At the r2SCAN level, Zr$_3$Cu$_4$Si$_2$ in No. 189 shows a volume of 15 Å³ per atom. In experiments on it, the volume is 15.55 Å³/atom (diffraction).